Calculated properties

Experiment gives InAs (F-43m) a volume of 27.79 Å³/atom (diffraction). According to MACE-MPA-0 (a learned potential that was trained on PBE), at its own relaxed structure and not DFT's, ZB indium monoarsenide has a volume of 29.7 A^3/atom.
At the HSE06 hybrid DFT level, CaC2-type lutetium dicarbide shows a volume of 12.9 A^3/atom.
Experiment gives AgCl (Fm-3m) a volume of 21.33 Å³/atom (diffraction). At the PBE0 level, rock-salt silver monochloride (space group Fm-3m) shows a volume of 22.0 A^3/atom.
At the LAK level, monoclinic copper germanium sulphide shows a volume of 19.3 A^3/atom.